DFT results

## Ba2AuO2Cl (space group R-3m), +2% biaxial strain in the (11-20) plane
PBEsol results
lowest ω_opt(Γ) (< 0 if imaginary): 38.47 cm-1
⟨ε∞⟩: 3.752
n∞ (orientational average): 1.937

## β-PbO2 (space group P42/mnm), +1.2% biaxial strain in the (100) plane
vdW-DF3-opt1 results
lowest ω_opt(Γ) (< 0 if imaginary): 83.82 cm-1

## Cs2Na2HgSb2 (space group R-3m)
BLYP+D3(BJ) results
lowest ω_opt(Γ) (< 0 if imaginary): 18.08 cm-1

## LiO2Cl (space group Cmcm, #63), at 1 gigapascals
r²SCAN+D3(BJ) results
lowest ω_opt(Γ) (< 0 if imaginary): 48.10 cm-1

## SiSe2 (silicon diselenide) (space group I-42d, #122), at 3 gigapascals
PBEsol results
lowest ω_opt(Γ) (< 0 if imaginary): 75.81 cm-1
average lattice thermal conductivity at 300 K: 4.743 W/(m K)
κ_lat ⊥ c at 300 K: 4.072 W/(m K)
phonon thermal conductivity along the c-axis at 300 K: 6.085 W/(m K)
direction-averaged lattice contribution to the thermal conductivity at 300 K with every element isotopically pure: 4.930 W/(m K)

## AgBaCl6 (space group R-3m, #166)
PBEsol results
lowest ω_opt(Γ) (< 0 if imaginary): 30.06 cm-1

## PdCoAs (space group F-43m, #216), cell parameters taken from RuPdAs
HSE06 results
remark: doubtful: the cells may be in different spin or electronic states, so their differences needn't come from the stated change
lowest ω_opt(Γ) (< 0 if imaginary): 170.8 cm-1

## NiPtH6 (space group R-3)
r2SCAN results
lowest ω_opt(Γ) (< 0 if imaginary): 160.1 cm-1

## ordered Mg0.6Zn0.4Se0.4Te0.6 (space group R3m, #160), under biaxial strain of +1% in the (10-10) plane
r2SCAN results
lowest ω_opt(Γ) (< 0 if imaginary): 29.08 cm-1

## Ca2SrBaSb2O (space group I4mm, #107), under biaxial strain of -1.2% in the (001) plane
r2SCAN results
lowest ω_opt(Γ) (< 0 if imaginary): 65.62 cm-1

## ordered In0.6Al0.4P0.8Sb0.2 (space group R3m, #160), +4.5% equibiaxial strain in (0001), other strain components zero
r2SCAN results
lowest ω_opt(Γ) (< 0 if imaginary): 35.39 cm-1

## Y2CuAgSn (space group Amm2), at 2 GPa
PBEsol results
lowest ω_opt(Γ) (< 0 if imaginary): 76.68 cm-1

## Cu2MgSiO3Se (space group Cm, #8)
r2SCAN results
lowest ω_opt(Γ) (< 0 if imaginary): 46.60 cm-1

## BiOsBa2O6 (space group R-3, #148), at 1.5 gigapascals
r2SCAN results
remark: not the ground state
lowest ω_opt(Γ) (< 0 if imaginary): 36.86 cm-1

## Ga3Al2Sb5 (space group I-4m2)
r2SCAN results
lowest ω_opt(Γ) (< 0 if imaginary): 47.36 cm-1
κ_lat ⊥ c at 300 K: 42.77 W/(m K)
direction-averaged lattice contribution to the thermal conductivity at 300 K with every element isotopically pure: 38.64 W/(m K)

## awaruite (FeNi3), ε = -3% along [110], all other strain components zero
HSE06 results
lowest ω_opt(Γ) (< 0 if imaginary): 217.3 cm-1

## ordered Mg0.2Cd0.8S0.4Se0.6 (space group Imm2, #44)
PET-OMat-S (machine-learned potential) results
lowest ω_opt(Γ) (< 0 if imaginary): 36.47 cm-1

## LuOH (space group R-3m, #166)
PBEsol results
lowest ω_opt(Γ) (< 0 if imaginary): 93.94 cm-1
⟨ε∞⟩: 5.130
n∞ (orientational average): 2.265
birefringence (ne − no): -0.091

## PbSb2O6 (lead metaantimonate) (space group C2/m, #12)
HSEsol results
lowest ω_opt(Γ) (< 0 if imaginary): 38.60 cm-1

## δ-Ni2Al3, uniaxially strained by -2% along [11-20]
HISS results
lowest ω_opt(Γ) (< 0 if imaginary): 212.3 cm-1

## CuIrMg4 (space group I422, #97), at 10 gigapascals
vdW-DF-cx results
lowest ω_opt(Γ) (< 0 if imaginary): 138.4 cm-1

## NaIF (space group I4/mmm, #139)
r2SCAN results
lowest ω_opt(Γ) (< 0 if imaginary): -113.3 cm-1

## CuCo3W2 (space group R-3m, #166), cell parameters taken from Nb2Co3Cu
r2SCAN results
remark: doubtful: the cells may be in different spin or electronic states, so their differences needn't come from the stated change
lowest ω_opt(Γ) (< 0 if imaginary): 87.03 cm-1

## AlBiSb2S6 (space group R3m, #160)
rVV10 results
lowest ω_opt(Γ) (< 0 if imaginary): 13.36 cm-1

## Hg3Sb2I2 (space group P-1, #2)
rVV10 results
remark: doubtful: it relaxed to a cell whose proportions differ from the given one's by over 8%
lowest ω_opt(Γ) (< 0 if imaginary): 14.86 cm-1

## ordered PbS0.125Se0.75Te0.125 (space group Cmmm, #65)
PBEsol results
lowest ω_opt(Γ) (< 0 if imaginary): 26.98 cm-1
average lattice thermal conductivity at 300 K: 1.519 W/(m K)
direction-averaged lattice contribution to the thermal conductivity at 300 K with every element isotopically pure: 1.523 W/(m K)

## B4P2AsSb (space group P3m1, #156)
r2SCAN results
lowest ω_opt(Γ) (< 0 if imaginary): 101.1 cm-1

## NiAs-type aluminum arsenide, under biaxial strain of -2.4% in the (0001) plane
PET-MAD-S 1.6 (machine-learned potential) results
lowest ω_opt(Γ) (< 0 if imaginary): 157.2 cm-1

## InSe (indium monoselenide) (space group Pnnm, #58)
r²SCAN+D4 results
lowest ω_opt(Γ) (< 0 if imaginary): 36.64 cm-1
⟨ε∞⟩: 10.27
n∞ (orientational average): 3.204
experiment: InSe (layered, R3m): electronic permittivity = 7 (along c, reflectivity)

## CuRuMo3Nb3 (space group Pmm2, #25)
PBEsol results
lowest ω_opt(Γ) (< 0 if imaginary): 83.62 cm-1

## Ta2MoN3 (space group R32), -1% uniaxial strain along [0001]
r2SCAN results
lowest ω_opt(Γ) (< 0 if imaginary): 197.9 cm-1

## PdLa2Mg2 (space group I4/mmm, #139)
PET-OMAD-S (machine-learned potential) results
lowest ω_opt(Γ) (< 0 if imaginary): 53.61 cm-1